formula & symmetry & system & method & remark & result & experiment \\
\hline
MgV2O4 & Cmcm & - & optPBE-vdW & not the ground state & density of states within about 0.4 eV of the Fermi energy 0.608 states/eV per atom; spin polarization near E$_{F}$ 77.76 %; maximum spin magnetic moment on a single atom 1.461 Bohr magnetons & MgV2O4 (tetragonally distorted spinel, I-4m2): ordered moment = 0.47 μB (for V, neutron diffraction) \\
Ni3Cu6Sn2Bi & P3m1 & - & DFT (PBEsol) & - & density of states within about 0.4 eV of the Fermi energy 0.400 states/eV per atom & - \\
Ru$_{2}$Co$_{3}$Si$_{10}$ & R$\bar{3}$m & - & DFT (r2SCAN) & - & density of states within about 0.4 eV of the Fermi energy 0.325 states/eV per atom & - \\
IrIn$_{2}$ & Fddd & - & DFT (r2SCAN) & - & density of states within about 0.4 eV of the Fermi energy 0.500 states/eV per atom & - \\
D024 TiPt$_{3}$ & - & +3.38% shear, axes [0001] and [11$\bar{2}$0] & vdW-DF2 & - & density of states within about 0.4 eV of the Fermi energy 0.617 states/eV per atom & - \\
PbSi$_{7}$C$_{3}$Ge$_{5}$ & R3m & - & DFT (r2SCAN) & - & density of states within about 0.4 eV of the Fermi energy 0.088 states/eV per atom & - \\
Ge$_{5}$Si$_{10}$C & P3m1 & - & AM05 & - & density of states within about 0.4 eV of the Fermi energy 0.077 states/eV per atom & - \\
ordered VSnS$_{3.5}$Se$_{0.5}$ & P3m1 & P = 1 GPa & v2-sregTM & doubtful: the average over energy may be far from the value at the Fermi level itself, and can even change the other way & density of states within about 0.4 eV of the Fermi energy 0.403 states/eV per atom & - \\